Simulation summary

| Formula | Space group | Case | Theory | Remark | Calculated E_g [eV] | experiment |
|---|---|---|---|---|---|---|
| CsKCd2F6 (cesium potassium cadmium fluoride) | #26 | - | hybrid DFT (HSE06) | - | 5.4 | - |
| BaAg2Sc2S5 (barium silver scandium sulfide) | #123 | - | hybrid DFT (HSE06) | - | 0.2 | - |
| SrV2O6 (strontium vanadium oxide) | #12 | - | hybrid DFT (HSE06) | - | 4.5 | - |
| Cu(OH)F | #14 | - | PBE0 | - | 4.9 | - |
| Cs2SiSb2 | #72 | - | hybrid DFT (HSE06) | - | 1.2 | - |
| AgSnF8 | P2/c | - | DFT (r2SCAN) | - | 0.9 | - |
| CsLaTe2 | R-3m | - | DFT-PBE | - | 1.7 | - |
| NaIO3 | #62 | - | hybrid DFT (HSE06) | - | 5.1 | - |
| LuSb2O4Br | #123 | - | DFT (r2SCAN) | - | 1.2 | - |
| Li2GeTeO6 | #146 | - | hybrid DFT (HSE06) | - | 5.3 | band gap 4.65 eV (powder, diffuse reflectance) |
| NaCo(CO3)2 | #148 | spin-restricted | DFT (r2SCAN) | - | 2.2 | - |
| orthorhombic perovskite NaMgH3 | - | - | DD-RSH-CAM | - | 6.0 | - |
| SiN2 | Pa-3 | - | evGW0 | - | 7.5 | - |
| CsMgScSe3 (cesium magnesium scandium selenide) | #63 | - | hybrid DFT (HSE06) | - | 2.8 | - |
| Cd3P2 (cadmium phosphide) | #224 | - | hybrid DFT (HSE06) | - | 0.0 | Cd3P2 (tetragonal, P42/nmc): band gap 0.5 eV (approximate value) |
| NaBi3O4Br2 | #38 | - | r²SCANh | - | 3.3 | - |
| Na3LuO3 (sodium lutetium oxide) | #194 | - | DD-r²SCANH with spin-orbit coupling | - | 4.1 | - |
| PtBrCl | Cm | - | hybrid DFT (HSE06) | - | 2.3 | - |
| LiVO3 (lithium vanadium oxide) | #64 | - | r²SCAN+rVV10 | - | 3.3 | LiVO3 (C2/c): band gap 3.1 eV (powder, 295 K, diffuse reflectance) |
| K2NiO2 (potassium nickel oxide) | #71 | - | r²SCAN+rVV10 | - | 1.4 | - |
| Fe2(OH)F5 | #5 | - | r²SCAN+U | - | 3.5 | - |
| TlCdClF2 | #99 | - | rev-vdW-DF2 | - | 2.7 | - |
| Co5(PO4)3 | #1 | - | DFT (r2SCAN) | - | 0.5 | - |
| LiMgN (lithium magnesium nitride) | #131 | - | hybrid DFT (HSE06) | - | 3.5 | LiMgN (alloy, Fm-3m): band gap 3.2 eV (photoacoustic spectroscopy) |
| KCuO (potassium copper oxide) | #139 | - | DD-r²SCANH with spin-orbit coupling | - | 3.9 | - |
| TlAuI2 (thallium gold iodide) | #12 | - | hybrid DFT (HSE06) | - | 3.5 | - |
| Tl2Hg3Se4 (thallium mercury selenide) | #62 | - | r²SCAN+rVV10 | - | 1.1 | Tl2Hg3Se4 (C2/c): optical gap 1.57 eV (at an unstated temperature) |
| CsInSnCl6 (cesium indium tin chloride) | #33 | - | DD-RSH-CAM with spin-orbit coupling | - | 5.9 | - |
| BaCu2SiSe4 | #40 | - | HSEsol | - | 2.5 | BaCu2SiSe4 (trigonal): band gap 2.62 eV (single crystal) |
| CsTmZnTe3 (cesium thulium zinc telluride) | #63 | - | r²SCAN+rVV10 | 4f levels left out | 1.7 | - |
| MnAl2TiO6 (manganese aluminum titanium oxide) | #146 | - | r²SCAN+U | - | 2.4 | - |
| AlNbSe4I4 | #2 | - | hybrid DFT (HSE06) | - | 0.0 | - |